Simulation summary

Crystal  Symmetry  Case  experimental value  Method  Remark  Cell volume per atom [Å^3/atom]
PtNi3Al4  P4/mmm  -  -  LDA  -  12
bromellite (beryllium oxide)  -  +1.6% uniaxial strain along [0001]  unstrained BeO (P63mc): volume 6.90 Å³/atom (diffraction)  PBEsol+D3(BJ)  -  7
TaW2MoS8  P-6m2  +1% biaxial strain in the (0001) plane  -  PBE+D3(BJ)  -  18
scandium tantalate  I-4m2  -  -  PBE  -  13
aluminum antimonide  Pmmn  -1.6% biaxial strain in the (100) plane  unstrained AlSb (F-43m): volume 28.86 Å³/atom (diffraction)  r2SCAN  -  23
Pd2AuAg  Fm-3m  -  -  PET-MAD-S 1.6 (machine-learned potential)  -  16
Co5B2Si2  P63/mmc  -  -  PBE  -  10
CdSnO2  P4/nmm  -  -  r2SCAN+rVV10  -  16
Mn2Zn2N  Cmmm  -  -  PBEsol  not the ground state  11
greenockite (cadmium sulfide)  -  -  volume 25.12 Å³/atom (diffraction)  PBE  -  26
CdHgSTe  R3m  at 1.5 GPa  -  MACE-MPA-0 (machine-learned potential)  -  31
barium orthogermanate  Pnma  -  -  r2SCAN  -  17
Si2GeO6  C2  +1.5% biaxial strain in the (001) plane  -  SevenNet-0 (machine-learned potential)  -  14
InAl2Sb3  P1  -  -  PET-OMAD-S (machine-learned potential)  -  31
niobium phosphide  I41md  -  -  PBE  -  16
W2MoReS8  P3m1  -  -  PBE+D3(BJ)  -  17
Zr3Ti3In2C2  P-4m2  -  -  PBE  -  17
SnGe7  P-43m  -  -  GFN1-xTB (tight binding)  -  25
InGa2AlO6  R3  -  -  PBEsol  -  10
sodium hexafluoroaluminate  Fm-3m  -  Na3AlF6 (P21/c): volume 11.72 Å³/atom (diffraction)  PET-OMat-S (machine-learned potential)  -  13
Sn3Se2Te  Immm  -  -  PET-OMAD-S (machine-learned potential)  -  28
Sn5C4Ge  R3m  -  -  PET-MAD-S 1.6 (machine-learned potential)  doubtful: it relaxed to a cell whose proportions differ from the given one's by over 8%  18
niobium-tin  Pm-3m  -  Nb3Sn (Pm-3n): volume 18.64 Å³/atom (diffraction)  PBE  -  19
orthorhombic silicon disulfide  Ibam  -  volume 24.96 Å³/atom (diffraction)  PBE+D3(BJ)  -  24